Task: estimate the HSE06@PBE result for ordered Sn<sub>0.75</sub>Ge<sub>0.25</sub>O<sub>2</sub> (space group Pmmm).
Answer: computed energy band gap 2.6 eV

Q: What does PBE give for YCo3AlSi (space group P6/mmm)?
A: The E<sub>f</sub> is -0.6 eV atom⁻¹.

Task: estimate the PBEsol result for GaAlS3 (space group Cm) (on the lattice of GaAlSe3).
Answer: mean nearest-neighbour (NN) spacing 2.375 Å and average distance from the S site to its first coordination shell 2.477 Å

Task: estimate the PBEsol result for HfSn<sub>3</sub>Se<sub>8</sub> (space group Cmmm).
Answer: E<sub>f</sub> -0.4 eV atom⁻¹

Q: What does PBE give for VMo<sub>3</sub>STe<sub>7</sub> (space group P3m1)?
A: The computed energy band gap is 0.0 eV.

Task: estimate the PBE+D3(BJ) result for InS (space group C2/m).
Answer: minimum first-shell coordination distance d<sub>min</sub> of In 2.550 Å and distance from indium to the furthest atom in its first coordination sphere 2.773 Å

Q: What does r²SCAN give for TaMo<sub>5</sub>N<sub>6</sub> (space group P3m1)?
A: The density is 8.540 g/cc, the mean nearest-neighbour (NN) spacing is 1.968 Å, the unit-cell parameter a is 3.015 Å, the cell length c is 18.39 Å and the ⟨d⟩ from the Mo site to its 4 NNs is 2.032 Å.

Task: estimate the CHGNet 0.3.0 (machine-learned potential) result for MgS (space group P6<sub>3</sub>mc).
Answer: cell volume per atom 23 Å^3/atom
In the lab, MgS (Fm-3m) shows a volume of 17.61 Å³/atom (diffraction).